Calculated properties

formula  space group  system  expt.  functional  calculated VBM–CBM gap [eV]
GaN2Sc  R-3m  fixed ScInN2 cell  -  PBE  1.47
C15 HfW2  Fd-3m  -  -  r2SCAN  0.00
cubic cadmium(II) telluride  -  +2% equibiaxial strain in (001)  unstrained CdTe (zincblende, F-43m): band gap = 1.4 eV  GW (G0W0@PBEsol)  1.18
B2NP  I-42d  +1.5% equibiaxial strain in (110)  -  rVV10  2.45
PbSe2Zn  P-4m2  -  -  PBEsol  0.36
fluorite-type LaH2  Fm-3m  -  band gap = 0 eV (a metal, no gap)  LDA  0.00
Ga4AsP3  P-43m  -  GaP0.75As0.25 (alloy, F-43m): band gap = 2.12 eV (300 K, indirect, single-crystal epitaxial film, optical measurement)  LDA  1.09
Al4AsSb3  P-43m  -  -  PBE0  2.11